DFT results

CsNO3 (P31)
functional: optB88-vdW
energy of formation: -1.16 eV/atom
lab value: formation enthalpy -121.14 kcal/mol (298 K)

BaGa4Se7 (Pc), on the r2SCAN+rVV10 structure
functional: G0W0@r2SCAN, plus r2SCAN's shift by spin-orbit coupling
calculated band gap: 3.00 eV
lab value: band gap 2.64 eV

Na2O (Fm-3m)
functional: AM05
volume: 14.3 Å³/atom
lab value: volume 14.25 Å³/atom (diffraction)

rock-salt RbF (Fm-3m), on the r2SCAN structure
functional: HISS
calculated band gap: 8.67 eV
lab value: band gap 10.3 eV